{"compound": "monoclinic SbTe2", "space_group": "C2/m", "method": "HSE12s", "volume [Å³/atom]": 32.3}
{"compound": "beta-TaNO", "space_group": "P2_1/c", "system": "+2% biaxial strain in the (001) plane", "method": "GGA-PBEsol", "volume [Å³/atom]": 10.8, "experiment": "unstrained TaNO (P21/c): volume 10.66 Å³/atom (diffraction)"}
{"compound": "Sn5Ge4Si", "space_group": "Imm2", "system": "at 4 GPa", "method": "GGA-PBEsol", "volume [Å³/atom]": 26.4}
{"compound": "tetragonal Y4SbS3", "space_group": "I4/mmm", "method": "GGA-PBEsol", "volume [Å³/atom]": 22.6}
{"compound": "hexagonal ScPd2Ga", "space_group": "P6_3/mmc", "method": "MACE-MPA-0 (machine-learned potential)", "volume [Å³/atom]": 17.6, "experiment": "ScPd2Ga (Fm-3m): volume 15.97 Å³/atom (diffraction)"}
{"compound": "rhombohedral NaTiFeBiO6", "space_group": "R3", "method": "GGA-PBEsol", "remark": "doubtful", "volume [Å³/atom]": 10.8}
{"compound": "hexagonal GaAl2N3", "space_group": "P6_3mc", "system": "+1% biaxial strain in the (0001) plane", "method": "GGA-PBEsol", "volume [Å³/atom]": 10.9}
{"compound": "monoclinic CrAs2", "space_group": "C2/m", "system": "+4.5% uniaxial strain along [001]", "method": "r2SCAN+SOC", "volume [Å³/atom]": 15.5}
{"compound": "monoclinic Sc2CuAgSn2S6", "space_group": "Cm", "method": "r2SCAN meta-GGA", "volume [Å³/atom]": 21.7}
{"compound": "rhombohedral Al7N2P5", "space_group": "R3m", "method": "SevenNet-l3i5 (machine-learned potential)", "volume [Å³/atom]": 17.5}
{"compound": "In7PAs6", "space_group": "R3m", "method": "HISS", "volume [Å³/atom]": 27.5}
{"compound": "monoclinic BaSrAg2S2Se", "space_group": "Cm", "system": "at 3 GPa", "method": "WC", "volume [Å³/atom]": 24.6}
{"compound": "GeSi3", "space_group": "R-3", "system": "+1% uniaxial strain along [0001]", "method": "SG4", "volume [Å³/atom]": 18.4}
{"compound": "trigonal In6N2P3As", "space_group": "P3m1", "method": "GGA-PBEsol", "volume [Å³/atom]": 22.3}
{"compound": "Nb2PtAu", "space_group": "P4/mmm", "method": "PET-OMat-S (machine-learned potential)", "volume [Å³/atom]": 17.0}
{"compound": "monoclinic Mg2VO3", "space_group": "C2/m", "method": "HSE06 hybrid DFT", "volume [Å³/atom]": 9.5}
{"compound": "monoclinic Sr2SnGaSi", "space_group": "Pm", "method": "GGA-PBEsol", "volume [Å³/atom]": 26.8}
{"compound": "MgTe", "space_group": "F-43m", "method": "r2SCAN meta-GGA", "volume [Å³/atom]": 33.8, "experiment": "MgTe (P63mc): volume 32.42 Å³/atom (diffraction)"}
{"compound": "tetragonal NiCu2Al", "space_group": "P4/mmm", "method": "PET-OMAD-S (machine-learned potential)", "volume [Å³/atom]": 11.5}
{"compound": "monoclinic SnSi6C", "space_group": "Pm", "method": "r2SCAN+SOC", "volume [Å³/atom]": 18.6}
{"compound": "tetragonal Ti3Si2", "space_group": "P4/mbm", "method": "r2SCAN+SOC", "volume [Å³/atom]": 15.1}
{"compound": "rhombohedral Cs3Li3Sb2", "space_group": "R-3m", "method": "WC", "volume [Å³/atom]": 38.0}
{"compound": "orthorhombic Hf3GeC", "space_group": "Cmcm", "method": "MACE-MPA-0 (machine-learned potential)", "volume [Å³/atom]": 16.6}
{"compound": "Hg5Se2Te3", "space_group": "R3m", "method": "GGA-PBEsol", "volume [Å³/atom]": 32.2}
{"compound": "cubic LaYCd2", "space_group": "Fm-3m", "method": "GGA-PBEsol", "volume [Å³/atom]": 27.1}
{"compound": "Na4Br3Cl", "space_group": "Pm-3m", "method": "PET-MAD-S 1.6 (machine-learned potential)", "volume [Å³/atom]": 25.3}
{"compound": "monoclinic Ta2NbAsP2", "space_group": "Cc", "method": "GGA-PBEsol", "volume [Å³/atom]": 16.0}
{"compound": "tetragonal TiZr4", "space_group": "I4/m", "method": "HSEsol", "volume [Å³/atom]": 21.5}
{"compound": "cubic K3TeF", "space_group": "Pm-3m", "method": "GGA-PBEsol", "volume [Å³/atom]": 28.4}
{"compound": "orthorhombic CsNO2", "space_group": "Imm2", "method": "AM05", "volume [Å³/atom]": 24.4}
{"compound": "orthorhombic V9TiRe2", "space_group": "Cmmm", "method": "GGA-PBEsol", "volume [Å³/atom]": 13.3}
{"compound": "monoclinic K4Li4TeSe3", "space_group": "Pm", "method": "optPBE-vdW", "volume [Å³/atom]": 25.8}